Computed values

r2SCAN+rVV10 gives CBrN (Pmmn) (at 2 gigapascals) an atomic volume of 19 A^3/atom.
SG4 predicts that hexagonal close-packed Os has an atomic volume of 14 A^3/atom. When it is measured, the volume is 13.98 Å³/atom (diffraction).